Simulation summary

Calculations on Ca2AgO6I in R3 (+3% uniaxial strain along [1-100]) with PBEsol yield a cell volume per atom of 14 A^3/atom. Measurements on PbSnO3 (Fd-3m) find a band gap of 2.8 eV (powder, UV-vis diffuse reflectance). With LDA, we obtain for lead metastannate in C2/m a computed E_gap of 1.8 eV.